First-principles data

[PET-OMat-S+D3(BJ) (machine-learned potential)] Ga3Al3TeSe2S3 [P31m], ε_biax = -1% in the (0001) plane: min. optical phonon freq. at Γ (imag. as negative) = 61.68 1/cm
[r2SCAN meta-GGA] Zr6MoSn [Pm-3]: E_form = -0.11 eV atom⁻¹
[MACE-MPA-0 (machine-learned potential)] NbCoAg [P63/mmc]: E_form = 0.31 eV atom⁻¹
[rVV10] 1T-SiTe2, [11-20] axis strained uniaxially by -1%: theoretical band gap = 0.00 eV
[r2SCAN meta-GGA] SnO2 [Pbca]: min. optical phonon freq. at Γ (imag. as negative) = 90.99 1/cm, ⟨ε∞⟩ = 4.023, static refractive index n(0) averaged over directions = 2.006; vs experiment: SnO2 (P42/mnm): electronic permittivity 4.05 (average over crystal directions), refractive index 2 (mean index)
[r2SCAN meta-GGA] Nb10SnPb [C2/m], -0.75% uniaxial strain along [100]: min. optical phonon freq. at Γ (imag. as negative) = 63.19 1/cm
[GW (G₀W₀@HSE06)] Y2In2GaN5 [R-3m]: theoretical minimum direct band gap = 2.389 eV
[DFT-LDA] CsBrF2 [P63/mmc] (remark: doubtful: it includes the strain energy of another functional's geometry): E_form = -2.03 eV atom⁻¹
[HSE06+BSE] scheelite-type LuAsO4, fixed LuVO4 cell (remark: doubtful): binding energy E_bind of the lowest momentum-direct exciton = 0.636 eV, photon energy of the first optically allowed exciton resonance = 5.150 eV, index of refraction at 589 nm (excitons included) = 1.970
[vdW-DF-cx] ordered Ta0.5Nb1.5Se [P4mm], ε_biax = +1.5% in the (001) plane: atomic volume = 18.8 Å3/atom
[DFT (PBEsol)] Hf3ZrN [Pm-3m]: density of electronic states g(E) within roughly 0.2 eV on either side of the Fermi level = 0.801 states/eV per atom, VRH shear modulus G = 83.26 GPa, E_VRH = 211.5 GPa, single-crystal elastic constant C11 = 239.9 GPa, single-crystal elastic constant C12 = 110.3 GPa, single-crystal elastic constant C44 = 98.45 GPa
[DFT (PBEsol)] CsAgMgTe2 [I-4m2], +1.5% uniaxial strain along [100] (remark: without LO-TO splitting): highest-frequency Γ mode without LO–TO splitting = 250 1/cm